compound; space group; case; experiment; theory; remark; top optical phonon [cm⁻¹]
Zn₃Cd₂S₄Se; Imm2, #44; -; -; PET-OMat-S (machine-learned potential); without LO-TO splitting; 303
CuSr₂O₃; Immm, #71; +1% uniaxial strain along [001]; -; PET-MAD-S 1.6 (machine-learned potential); without LO-TO splitting; 530
PbSnSrTe₃; Imm2, #44; -; -; r2SCAN meta-GGA; without LO-TO splitting; 146
Al₂GaN₃; P3m1, #156; +1% biaxial strain in the (0001) plane; -; r2SCAN meta-GGA; without LO-TO splitting; 789
ZrCs₂Cl₆; P-3m1, #164; -; -; HSE06 hybrid DFT; without LO-TO splitting; 320
PdPtNi₂V₂; Pmm2, #25; -; -; r2SCAN meta-GGA; without LO-TO splitting; 272
LiZn2GaS4; I-42m; at 15 GPa; -; r2SCAN meta-GGA; without LO-TO splitting; 569
wolframite-type MoNiO₄; -; -; highest zone-centre phonon 852 cm⁻¹ (polycrystal, 295 K, Raman spectroscopy); DFT (PBEsol); "not the ground state; without LO-TO splitting"; 786
SnPbSSe; P2/m, #10; -; -; DFT-LDA; without LO-TO splitting; 208
Y₂C; Cmcm, #63; -; -; DFT (PBEsol); without LO-TO splitting; 467
Sc₄SnS₇; P-3m1, #164; -; -; vdW-DF2; without LO-TO splitting; 333
Bi₂Ba₃; R-3, #148; -; -; PET-OMat-S (machine-learned potential); without LO-TO splitting; 100